Computed values

When orthorhombic Co₇Ni₅ (space group Pmm2) (uniaxially strained by +2% along [001]) is calculated with DFT (PBEsol), the calculated band gap Eg is 0.0 eV. We ran vdW-DF3-opt1 on monoclinic Cd₂HgS₂Te (space group Cm) (remark: doubtful: it includes the strain energy of another functional's geometry) and found that its enthalpy of formation is -0.4 eV atom⁻¹. When cubic Rb₂LiAsF₆ (space group Fm3̄m) is calculated with TASK, the calculated band gap Eg is 5.8 eV. We ran hybrid DFT (HSE06) on tetragonal Cr₅B₃ (space group I4/mcm) ((001) in-plane biaxial strain of +1.5%) and found that its calculated band gap Eg is 0.0 eV. When unstrained Cr5B3 (I4/mcm) is measured, the band gap is 0 eV (metallic, no gap). When trigonal ScAl₄B₃N₈ (space group P3m1) is calculated with DFT (r2SCAN), the density of states N(E) averaged over approximately EF ± 0.4 eV is 0.241 states/eV per atom. We ran B3LYP on Sn3O4 (space group P21/c) (+1.5% uniaxial strain along [001], other dimensions held) and found that its calculated band gap Eg is 3.1 eV. In the lab, Sn3O4 (P21/c) shows a band gap of 2.46 eV (powder, nanostructure, UV-vis diffuse reflectance). We ran hybrid DFT (HSE06) on TaNbNi2Si2 (space group Pmn21) (at 4 GPa) and found that its density of states N(E) averaged over approximately EF ± 0.4 eV is 0.390 states/eV per atom. We ran DFT (PBEsol) on triclinic NaNbI₅Cl (space group P1) and found that its mass density is 4.553 g/cm^3, its mean nearest-neighbor separation is 2.655 angstrom, its a is 7.106 angstrom, its lattice constant b is 7.261 angstrom, its cell length c is 7.446 angstrom and its mean distance between the sodium site and the 11 closest atoms is 3.690 angstrom. We ran SevenNet-l3i5 (machine-learned potential) on orthorhombic LaAgO₃ (space group Ama2) and found that its lowest zone-centre optic mode frequency (negative when imaginary) is 88.27 cm^-1. When orthorhombic LaIrPb₂ (space group Cmcm) is calculated with DFT (r2SCAN), the mass density is 11.42 g/cm^3, the mean nearest-neighbor separation is 2.853 angstrom, the a is 4.639 angstrom, the lattice constant b is 19.59 angstrom, the cell length c is 4.772 angstrom and the average distance from the Pb site to its first coordination shell is 2.785 angstrom. We ran DFT (r2SCAN) on BaLuTe2F (space group P4/mmm) and found that its enthalpy of formation is -2.5 eV atom⁻¹. We ran MS1 on rhombohedral calcium bromide (space group R3̄m) and found that its hole effective mass (harmonic mean over directions) is 1.028 m_0. When trigonal BaRhSO₆ (space group P312) is calculated with MACE-MPA-0 (machine-learned potential), the lowest zone-centre optic mode frequency (negative when imaginary) is 91.04 cm^-1. We ran GAM on Bi4As2Se3 (space group P-3m1) (+1.5% uniaxial strain along [1-100]) and found that its calculated band gap Eg is 0.4 eV. When Au7Li (space group I4/mmm) is calculated with DFT (r2SCAN), the density of states N(E) averaged over approximately EF ± 0.2 eV is 0.257 states/eV per atom. We ran DFT-LDA on monoclinic MnBPb (space group P2₁/m) (90° spiral magnetic order) and found that its total magnetic moment per atom is 0.0 μB per atom. When rhombohedral Hf₃MoN₃ (space group R3m) (at a pressure of 3 GPa) is calculated with DFT (r2SCAN), the volume is 13 A^3/atom. We ran DFT (PBEsol) on trigonal HfZr₂Se₆ (space group P3̄m1) and found that its density of states N(E) averaged over approximately EF ± 0.2 eV is 0.343 states/eV per atom. We ran vdW-DF-cx on tetragonal PdAgSn (space group P4mm) (at a pressure of 4 GPa) and found that its density of states N(E) averaged over approximately EF ± 0.2 eV is 0.297 states/eV per atom. We ran DFT (r2SCAN) on GeSe2 (space group Fdd2) (+2.4% biaxial strain in the (100) plane, other dimensions held) and found that its mean nearest-neighbor separation is 2.376 angstrom, its shortest Se–neighbor distance in the first coordination shell is 2.372 angstrom and its longest Se bond length in the first coordination shell is 2.391 angstrom. When orthorhombic VPd₂ (space group Immm) is calculated with hybrid DFT (HSE06), the density of states N(E) averaged over approximately EF ± 0.2 eV is 0.625 states/eV per atom and the avg. Fermi velocity vF is 5.413 10⁵ m/s. When triclinic C₁₇Fe₅PtO₁₆ (space group P1̄) is calculated with HSE06+D3, the calculated smallest valence-to-conduction band gap at the same k-point is 2.582 eV. When hexagonal Hf₃Rh₂AuAl₃ (space group P6̄2m) is calculated with DFT (PBEsol), the enthalpy of formation is -0.8 eV atom⁻¹. We ran WC on hexagonal vanadium monosulfide (space group P6₃mc) (90° spiral magnetic order) and found that its total magnetic moment per atom is 0.0 μB per atom.